First-principles data

HgZnSeSO$_8$ (Pm, No. 6) / PBEsol / a: 4.857 angstrom / unit cell dimension b: 6.367 angstrom / c-axis lattice parameter: 4.886 angstrom
Al2SiO5 (Cmcm) / PBEsol / a: 3.568 angstrom / unit cell dimension b: 9.243 angstrom / c-axis lattice parameter: 9.123 angstrom / crystal density: 3.577 g/cc / avg. NN distance r$_{NN}$: 1.790 angstrom / smallest interatomic separation: 1.702 angstrom [experimental value: Al2SiO5 (andalusite, Pnnm): density 3145 kg/m³ (single crystal)]
MgZr$_3$, (111)-oriented film, ~10 Å thick / PBEsol / a: 6.249 angstrom / avg. NN distance r$_{NN}$: 2.999 angstrom / thickness d from the bottommost to the topmost atom: 7.927 angstrom
SnGe5Si2 (P3m1), Bi substituting for Sn, 1 in 4 / PBE / a: 4.113 angstrom / c-axis lattice parameter: 13.51 angstrom / mean dopant–neighbour distance over the 4 closest atoms: 2.712 angstrom / relative change in volume per atom: 1.281 %
CuAu-ordered InGaP$_2$ (P$\bar{4}$m2, No. 115) / PBEsol / a: 3.988 angstrom / c-axis lattice parameter: 5.692 angstrom / crystal density: 4.522 g/cc / avg. NN distance r$_{NN}$: 2.417 angstrom / average distance between P and its 4 nearest neighbours: 2.451 angstrom
GaF$_3$ (Pm$\bar{3}$m, No. 221) / PBEsol / a: 3.779 angstrom / crystal density: 3.898 g/cc / avg. NN distance r$_{NN}$: 1.890 angstrom / average distance between Ga and its 6 nearest neighbours: 1.890 angstrom [experimental value: GaF3 (R-3c): density 4.5 g/cm³]
Zr2SeTe3 (P3m1), I substituting for Te (site 1 of 3), under -0.5% of biaxial strain in the (0001) plane, 8.33% I / rev-vdW-DF2 / a: 3.834 angstrom / c-axis lattice parameter: 13.80 angstrom / mean dopant–neighbour distance over the 3 closest atoms: 2.990 angstrom / relative change in volume per atom: 1.331 %
MnCoSi (Pnma, No. 62) / LDA / a: 5.495 angstrom / unit cell dimension b: 3.551 angstrom / c-axis lattice parameter: 6.676 angstrom / crystal density: 7.240 g/cc / avg. NN distance r$_{NN}$: 2.269 angstrom / average distance between Co and its 4 nearest neighbours: 2.213 angstrom [experimental value: a = 5.869, b = 3.687, c = 6.854 Å (orthorhombic Pnma, 300 K, neutron powder diffraction, on the paper's own axes)]
alpha-SnO, point defect $\mathrm{F_{O}}$, on 1 of 16 sublattice sites / PBE+D3(BJ) / a: 3.843 angstrom / c-axis lattice parameter: 4.685 angstrom / mean dopant–neighbour distance over the 4 closest atoms: 2.398 angstrom / relative change in volume per atom: -1.200 %
Mg$_2$GaAl$_3$O$_8$ (P1, No. 1), point defect $\mathrm{Ge_{Al}}$ (site 3 of 3), on 1 of 6 sublattice sites / r2SCAN / a: 3.140 angstrom / unit cell dimension b: 5.446 angstrom / c-axis lattice parameter: 8.574 angstrom / mean dopant–neighbour distance over the 6 closest atoms: 2.162 angstrom / relative change in volume per atom: 2.533 %
WMo$_3$N$_4$ (Fmm2, No. 42), point defect $\mathrm{O_{N}}$ (next to 5 Mo and 1 W), on 1 of 12 sublattice sites / PBEsol / a: 5.716 angstrom / unit cell dimension b: 5.693 angstrom / c-axis lattice parameter: 9.851 angstrom / mean dopant–neighbour distance over the 6 closest atoms: 2.264 angstrom / relative change in volume per atom: 0.857 %
InScO$_3$ (R3c, No. 161) / PBE / a: 5.454 angstrom / c-axis lattice parameter: 14.60 angstrom / crystal density: 5.505 g/cc / avg. NN distance r$_{NN}$: 2.090 angstrom / smallest interatomic separation: 2.076 angstrom
NbWS$_2$Se$_2$, nanosheet / PBEsol / a: 3.295 angstrom / unit cell dimension b: 5.716 angstrom / avg. NN distance r$_{NN}$: 2.452 angstrom / thickness d from the bottommost to the topmost atom: 3.247 angstrom / average distance between Se and its 3 nearest neighbours: 2.557 angstrom
zinc-blende SnC, point defect $\mathrm{N_{C}}$, 6.25% N-doped / r2SCAN / a: 5.054 angstrom / mean dopant–neighbour distance over the 4 closest atoms: 2.208 angstrom / relative change in volume per atom: 0.153 %
1T-TiS$_2$ / r2SCAN+D3(BJ) / a: 3.403 angstrom / c-axis lattice parameter: 5.683 angstrom [experimental value: a = 3.405, c = 5.69 Å (octahedral)]
PdCu$_7$ (Pmmm, No. 47) / LDA / a: 2.594 angstrom / unit cell dimension b: 5.109 angstrom / c-axis lattice parameter: 6.895 angstrom
Sr$_3$Ca$_2$O$_5$ (C2/m, No. 12) / LDA / a: 11.55 angstrom / unit cell dimension b: 3.486 angstrom / c-axis lattice parameter: 8.565 angstrom / crystal density: 4.687 g/cc / avg. NN distance r$_{NN}$: 2.409 angstrom / ∠(a, c) of the conventional cell: 119.6 °
MgZnAl$_4$O$_8$ (I$\bar{4}$m2, No. 119) / PBEsol / a: 5.729 angstrom / c-axis lattice parameter: 8.101 angstrom
Mo$_3$SnS$_8$ (P$\bar{6}$m2, No. 187), point defect $\mathrm{Re_{Mo}}$ (site 2 of 2), 8.33% Re-doped / rev-vdW-DF2 / a: 3.281 angstrom / c-axis lattice parameter: 24.36 angstrom / mean dopant–neighbour distance over the 6 closest atoms: 2.410 angstrom / relative change in volume per atom: 0.069 %
GaN, at a (0001) biaxial strain of +3.6% / PBE / a: 3.335 angstrom / c-axis lattice parameter: 5.156 angstrom [experimental value: unstrained GaN (hexagonal, P63mc): a = 3.19, c = 5.18 Å]
MgZn$_3$O$_4$ (Pm$\bar{3}$m, No. 221) / PBE / a: 4.311 angstrom
Ga$_2$Al$_3$Sb$_5$ (Cm, No. 8) / r2SCAN / a: 7.551 angstrom / unit cell dimension b: 4.360 angstrom / c-axis lattice parameter: 17.96 angstrom / crystal density: 4.702 g/cc / avg. NN distance r$_{NN}$: 2.666 angstrom / ∠(a, c) of the conventional cell: 98.05 °
FeN, (110) film, about 9 Å thick / PBE / a: 2.994 angstrom / unit cell dimension b: 4.234 angstrom / avg. NN distance r$_{NN}$: 1.796 angstrom / thickness d from the bottommost to the topmost atom: 7.602 angstrom
Bi$_2$S$_3$ (R$\bar{3}$m, No. 166) / r2SCAN+D3(BJ) / a: 4.014 angstrom / c-axis lattice parameter: 28.04 angstrom / crystal density: 6.545 g/cc / avg. NN distance r$_{NN}$: 2.773 angstrom / avg. interlayer spacing: 9.347 angstrom [experimental value: Bi2S3 (bismuthinite, Pnma): density 6.808 g/cm³ (299 K, X-ray cell volume)]